Calculations on AlB2N3 (No. 119) with mBJ yield a calculated band gap of 4.75 eV.
Calculations on Al2B3P4As (No. 160) with DFT (LDA) yield a calculated band gap of 0.38 eV.
With hybrid DFT (HSE06), we obtain for Sn2TiS6 (C2/m) (on the lattice of Sn2TiSe6) a calculated direct gap Eg,dir of 0.652 eV.
With SevenNet-0 (machine-learned potential), we obtain for AuCd-type NbPt a cell volume per atom of 16.7 Å³ per atom.
Calculations on ordered InSiTe1.5S1.5 (No. 8) with HSE06+D3(BJ) yield an average electron effective mass of 0.28 m₀.
With DFT (r2SCAN), we obtain for ordered Ga0.8Al0.2As (No. 82) a lattice parameter a of 8.964 angstrom, a c-axis length of 5.669 angstrom, a mass density of 4.960 g/cm³ and an average nearest-neighbor distance of 2.455 angstrom.
Calculations on B5P4Sb (No. 44) with DFT (LDA) yield an E_form of -0.24 eV per atom.
With DFT (r2SCAN), we obtain for Sr2HfS4 (I4/mmm) (on the lattice of Ba2HfS4) a calculated direct gap Eg,dir of 1.419 eV.
With MACE-MPA-0 (machine-learned potential), we obtain for PbTe (No. 194) (remark: without LO-TO splitting) a highest phonon wavenumber at q = 0 (without LO–TO splitting) of 100 1/cm. When PbTe (rocksalt, Fm-3m) is measured, the highest zone-centre phonon is 25.81 cm⁻¹ (single crystal, 100 K, inelastic neutron scattering).
With r2SCAN+D4, we obtain for HgBe4S5 (No. 119) (-3% uniaxial strain along [110]) a calculated band gap of 2.36 eV.
With DFT (r2SCAN), we obtain for Ba3OSe2 (No. 164) a cell volume per atom of 30.7 Å³ per atom.
With hybrid DFT (HSE06), we obtain for GaAl3P2NAs (No. 6) a calculated band gap of 0.32 eV.